First-principles data

crystal  symmetry  case  theory  remark  result  measured
Mg4AlTaO8  F-43m  W substituting for Ta, 1 in 4  r2SCAN+rVV10  doubtful: the run may have ended in a false, metastable or unconverged electronic or spin state  calculated widest gap near the Fermi level 3.348 eV; calculated gap between filled and empty levels 0.000 eV  -
RuIrO4  Cmmm  neutral Ru-on-Ir antisite, 24-atom cell  N12  -  density of states within about 0.4 eV of the Fermi level 0.550 states/eV per atom  -
AlB2-type ZrB2  P6/mmm, No. 191  -  PBEsol  -  volume 10.1 Å³ per atom  volume 10.18 Å³/atom (diffraction)
Pd3TeS2  R32, No. 155  -  HSE06  doubtful: the cell and its end members may not have kept one structure  energy of mixing from PdTe and PdS in the P63/mmc structure 39.03 meV/atom  -